Calculated properties

Crystal; Space group; System; Theory; Calculated minimum direct energy gap [eV]; expt.
trigonal AuScSe₂; #156; -; HSE06; 0.724; -
chalcopyrite ZnGeP2; I-42d; +0.5% uniaxial strain along [001]; HSE06@PBE; 2.090; unstrained ZnGeP2 (chalcopyrite, I-42d): smallest direct gap 2.34 eV (298 K, at Gamma)
Ni2In-type Rb2S; P63/mmc; -; GW (G0W0@LDA); 3.737; -
tetragonal barium titanium oxide; -; +2% biaxial strain in (001), no Poisson relaxation; PBEsol; 2.111; unstrained BaTiO3 (tetragonal, P4mm): smallest direct gap 3.05 eV (single crystal, 298 K, from k^2 extrapolation, optical absorption edge)
BiGeS₄Sc; -; ultrathin sheet; HSE06; 1.880; -
GaAl3N4; P-43m; +3.6% shear strain between [001] and [110]; PBEsol0; 5.116; Al0.75Ga0.25N (alloy, wurtzite, P63mc): band gap 5.25 eV (film, 300 K, deep-UV photoluminescence)
orthorhombic AlBrCsF₂; #44; cell parameters taken from CsTlBrF₂; AM05; 2.761; -
monoclinic titania (TiO₂); #5; -; r2SCAN; 4.298; TiO2 (anatase, I41/amd): smallest direct gap 3.5 eV
hexagonal La2O3; P-3m1; +2% uniaxial strain along [11-20]; HSE06@PBE; 5.791; La2O3 (C-form, Ia-3): optical gap 5.6 eV (film, onset of strong absorption, UV absorption edge)
Na2Zn2O3; P43212; +1% biaxial strain in the (100) plane; HSE06@PBE; 2.955; -
Tl2RbBiI6; Fm-3m; on the lattice of Cs2RbBiI6; r2SCAN; 2.919; -
orthorhombic ordered Si₀.₅Ge₀.₅; #51; uniaxial strain ∥ [001]: -2.4%; PBEsol; 0.388; -
4H-silicon carbide; -; +2.4% uniaxial deformation along [11̄00], cell otherwise fixed; HSE06; 4.324; unstrained SiC (3C, F-43m): smallest direct gap 6.0 eV (298 K)
monoclinic Ba₂LaNbO₆; #12; -2.4% (001) biaxial strain; HSE06@PBE; 5.131; -
SSeSn; -; ultrathin sheet; HSE06; 2.185; -
La2ScAl3O9; Cmmm; -; AM05; 2.465; -